First-principles data

Formula & Space group & Case & Functional & Volume [Å³/atom] & expt. \\
\hline
Pb2HfSnO6 & Pmm2, #25 & biaxial ε∥ = -2%, (010) plane & r2SCAN & 13.6 & - \\
BaSrTi2O6 & Imm2, #44 & - & PET-MAD-S 1.6 (machine-learned potential) & 12.5 & - \\
A15 V3As & Pm-3n & - & PBEsol & 12.8 & - \\
BaTi2HfO6 & P4/mmm, #123 & - & PBEsol & 11.7 & - \\
Nb3Co20C6 & Fm-3m, #225 & - & PBE & 9.8 & - \\
delta-MoN & P63mc & -1% biaxial strain in the (0001) plane & PBE & 10.0 & unstrained MoN (P63mc): volume = 10.01 Å³/atom (diffraction) \\
Al7As2Sb5 & R3m, #160 & - & PBE & 28.3 & - \\
BaSnO2Se & P4/mmm, #123 & - & PBEsol & 19.1 & - \\
In7P & P-6m2, #187 & - & TPSS & 25.0 & - \\
SrRu2As2 & I4/mmm & -3% uniaxial strain along [100] & PBEsol & 19.0 & - \\
CsInI2 & P-3m1, #164 & - & MACE-MPA-0 (machine-learned potential) & 51.6 & - \\
pseudobrookite-type MgTi2O5 & - & biaxial ε∥ = +1%, (100) plane & rigid-ion Morse (force field) & 11.8 & unstrained MgTi2O5 (Cmcm): volume = 11.37 Å³/atom (diffraction) \\